cubic Ba2AuAs [Fm-3m]
functional: PBEsol+SOC
remark: doubtful: it includes the strain energy of another functional's geometry
enthalpy of formation: -0.92 eV atom⁻¹

tetragonal WNi2Ag [P4/mmm]
functional: GGA-PBEsol
enthalpy of formation: 0.08 eV atom⁻¹

orthorhombic Ba2Zn2SiPb [Amm2]
functional: HISS
mean density of states in a window of roughly ±0.4 eV centred on EF: 0.243 states/eV per atom

arsenopyrite-type FeAsTe
functional: HSEsol
largest normal-mode wavenumber at the simulation cell's Brillouin-zone center: 359.9 cm⁻¹

tetragonal YMn2Ga2C [P4/mmm], -2% uniaxial strain along [100]
functional: MACE-MPA-0 (machine-learned potential)
remark: without LO-TO splitting
highest phonon wavenumber at q = 0 (without LO–TO splitting): 521 cm⁻¹

TiAl3-type Pd3In
functional: r²SCAN
cell parameter a: 4.124 Å
lattice parameter c: 7.522 Å
calculated density: 11.27 g/cm^3
avg. NN distance rNN: 2.791 Å
shortest Pd–neighbor distance in the first coordination shell: 2.791 Å
longest center-to-vertex distance in the Pd coordination polyhedron: 2.916 Å
measured: a = 4.1, c = 7.476 Å

tetragonal InAl2BN4 [P-42m], +2% biaxial strain in the (001) plane
functional: HSE06
theoretical energy gap: 3.08 eV

monoclinic BeMn4Se2Te3 [Cm]
functional: r²SCAN
remark: not the ground state
atomic volume: 27.5 Å^3/atom